Computed values

Experiment gives Ta (Im-3m) a shear modulus of 70.7 GPa, a Young's modulus of 180 GPa (bcc), a C11 of 267 GPa (single crystal, 300 K), a C12 of 158.2 GPa (0 K, adiabatic) and a C44 of 82 GPa (bcc, 300 K, adiabatic). PET-OMat-S (machine-learned potential) gives α-elemental tantalum a G_VRH of 34.41 GPa, a Young's modulus (Voigt–Reuss–Hill average) of 97.27 GPa, a c11 of 226.3 GPa, a c12 of 167.9 GPa and a c44 of 38.42 GPa.
In the lab, Hf2Pd (I4/mmm) shows a volume of 19.48 Å³/atom (diffraction). PET-OMat-S (machine-learned potential) gives Hf2Pd (I4/mmm, tetragonal) a V/N of 19.6 A^3/atom.
PBEsol gives HfTa5N6 (P-6m2) a V/N of 10.6 A^3/atom.
PBE gives cubic Ba2BiO6Sb ((001) plane strained biaxially by -1.2%) an electron band mass of 0.32 m_0.
PBEsol predicts that ordered In0.5Sc0.25Al0.25N (Pm, monoclinic) ((100) plane strained biaxially by +1%) has a maximum first-shell bond length around aluminum of 2.008 Å and a (100) out-of-plane strain of -0.680 %.
PBEsol predicts that ordered InP0.375As0.25Sb0.375 (Pm, monoclinic) ((100) plane strained biaxially by -1.5%) has a maximum first-shell bond length around indium of 2.794 Å and a (100) out-of-plane strain of 0.962 %.
LDA gives ordered TiTa0.5Nb0.5Se4 (C2/m, monoclinic) an E_form of -0.87 eV atom⁻¹.
PET-OMat-S (machine-learned potential) predicts that AlFe6N2P (I-42m, tetragonal) (remark: without LO-TO splitting) has a top zone-centre optical mode of 626 cm⁻¹.
PBE+D3(BJ) predicts that As7B6In (Fmm2, orthorhombic) has an E_form of 0.52 eV atom⁻¹.
r2SCAN gives Pb2HfMnO6 (P4mm) a total magnetic moment per atom of 0.30 Bohr magnetons per atom.
PBE+U predicts that ordered PbZr0.5Ti0.5O3 (P4mm, tetragonal) (remark: doubtful: it includes the strain energy of another functional's geometry) has a ΔE relative to Pmm2 of -6.83 meV per atom.
MACE-MPA-0+D3(BJ) (machine-learned potential) predicts that ordered MoS1.5Te0.5 (Imm2, orthorhombic) ((010) plane strained biaxially by +0.75%) has an E_strain of 1.825 meV per atom and a mean biaxial stress (tension positive) of 1.944 GPa.
LDA predicts that a sheet of O2PbSn (in-plane uniaxial ε = +2%, ⊥ shortest lattice translation) has an ionisation energy of 5.06 eV.
When V2O5 (Pmmn) is measured, the volume is 12.91 Å³/atom (diffraction). PBE+D3(BJ) predicts that α-vanadia has a V/N of 12.9 A^3/atom.
revPBE gives HfPt6Si2 (P-6, hexagonal) (at 9 gigapascals) a D(E) averaged from about 0.2 eV below to about 0.2 eV above EF of 0.186 states/eV per atom.
PBEsol predicts that BrCsF (I4/mmm, tetragonal) has a static k value of 9.6.
MACE-MPA-0 (machine-learned potential) predicts that AsFeRe (P-62m, hexagonal) (at 2.5 gigapascals) has a V/N of 13.3 A^3/atom.
PBEsol gives Ta2NbSi6 (C222) (+0.8% biaxial strain in the (001) plane) a D(E) averaged from about 0.2 eV below to about 0.2 eV above EF of 0.360 states/eV per atom.
PBEsol gives AlAs2In2Sb (Imm2, orthorhombic) (lattice parameters set to In2GaSbAs2 values) (remark: without LO-TO splitting) a top zone-centre optical mode of 337 cm⁻¹.
Experiment gives MgSiN2 (Pna21) a smallest direct gap of 6.35 eV (film, optical transmittance). HSE06@PBE gives magnesium silicon nitride (R3m, rhombohedral) a computed minimum direct energy gap of 3.015 eV.
HSE06@PBE gives BiO6Pb2Ta (Amm2, orthorhombic) a computed electronic band gap of 2.42 eV.
In the lab, TiNi (Pm-3m) shows a band gap of 0 eV (austenite, metallic, no gap). r2SCAN gives CsCl-type titanium nickelide a computed electronic band gap of 0.00 eV.
PET-OMat-S+D3(BJ) (machine-learned potential) predicts that ordered HgS0.5Te0.5 (P3m1, trigonal) has a c44 of 6.80 GPa, a ν_VRH of 0.406, a longitudinal sound velocity vl (polycrystalline) of 2.712 km s⁻¹, a polycrystalline shear wave velocity of 1.081 km s⁻¹ and a Debye temperature derived from elastic moduli of 116.6 K.
PBEsol+D3(BJ) gives InLuN2 (P4/mmm, tetragonal) a V/N of 12.7 A^3/atom.
PBEsol gives copper(I) gallium oxide (R-3m, rhombohedral) (lattice parameters set to CuInO2 values) a c44 of 35.83 GPa.
HSE03 predicts that a sheet of CdCl4Sn has a computed electronic band gap of 3.72 eV.
PET-OMAD-S (machine-learned potential) predicts that AlNaTe2 (I4/mcm, tetragonal) (under biaxial strain of -1.5% in the (001) plane, other dimensions fixed) has an E_strain of 1.636 meV per atom and a mean biaxial stress (tension positive) of -0.642 GPa.
PBE gives Al2CdHfO6 (P-3m1, trigonal) a V/N of 11.5 A^3/atom.
HSE06@PBE gives BiSbSe3 (Cc, monoclinic) ((100) plane strained biaxially by -1%) a computed minimum direct energy gap of 1.595 eV.
PBEsol predicts that ordered In0.75Ga0.25P (R3m, rhombohedral) (under biaxial strain of -2.4% in the (0001) plane, other dimensions fixed) has a hole effective mass (harmonic mean over directions) of 0.163 m_0, an E_strain of 15.31 meV per atom and a mean biaxial stress (tension positive) of -4.423 GPa.
LDA gives ordered ZrTa0.5Nb0.5N2 (Pmm2, orthorhombic) a D(E) averaged from about 0.2 eV below to about 0.2 eV above EF of 0.327 states/eV per atom.
optB88-vdW gives TiSiC2 (R3m) (-2% biaxial strain in the (0001) plane) a V/N of 11.7 A^3/atom.